Calculations on AlB2-type VB2 with DFT (r2SCAN) yield a volume of 7.8 Å³/atom. In the lab, it shows a volume of 7.93 Å³/atom (295 K, diffraction).

Calculations on tetragonal InCuPt2 (space group #123) with MACE-MPA-0 (machine-learned potential) yield a volume of 15.9 Å³/atom.